| formula | symmetry | system | theory | computed energy gap [eV] | experiment |
|---|---|---|---|---|---|
| half-Heusler TiPtGe | - | +0.8% biaxial strain parallel to (001) | RS-DDH | 1.2 | - |
| orthorhombic Hg4SSe2Te | Pmm2 | - | HSE06 | 0.0 | - |
| SiGe | P3m1 | +3% biaxial strain in the (0001) plane | HSE06 | 0.6 | Si0.5Ge0.5 (alloy, amorphous): optical gap 1.45 eV (film, hydrogenated a-Si,Ge:H, about 50 at.% Ge, glow discharge, Tauc plot) |
| FeRhSi2 | P4/mmm | - | HSE06 | 0.0 | - |
| TeAsCl | P63mc | +2.4% uniaxial strain along [1-100], other dimensions held | LDA+SOC | 0.8 | - |
| Lu3YO | Pm-3m | at 0.5 GPa | HSE06 | 0.0 | - |
| tetragonal intermetallic Ta2W2Mo | I4mm | +3% strain along the [100] axis, no transverse cell relaxation | r2SCAN+SOC | 0.0 | - |
| monoclinic intermetallic VNi | P2_1/m | +1.6% strain along the [010] axis, no transverse cell relaxation | HSE06 | 0.0 | - |
| Cs3TaSeTe3 | R3m | - | mBJ | 2.2 | - |
| tetragonal ordered Hf0.75Zr0.25C | I4/mmm | - | BEEF-vdW | 0.0 | - |
| Ag2CO3 | P21/m | at 4 GPa | PBEsol | 0.5 | Ag2CO3 (monoclinic, P21/m) at ambient pressure: band gap 2.36 eV (powder, UV-vis diffuse reflectance) |
| monoclinic Cu2CaSiS3Se | Cm | - | HSE06 | 2.7 | - |
| TlSiS3 | P-31m | - | HISS | 1.2 | - |
| tetragonal intermetallic Hf2RhAu | P4/mmm | - | PBEsol | 0.0 | - |
| Ag3AuSe2 | R32 | on the lattice of Ag3AuS2 | vdW-DF3-opt2 | 0.7 | unstrained Ag3AuSe2 (I4132): band gap 0.9 eV (powder, diffuse reflectance) |
| 8H-SiC | - | 7.5 GPa | DD-RSH-CAM | 2.9 | SiC (8H, P63mc) at ambient pressure: band gap 2.86 eV (indirect, exciton gap) |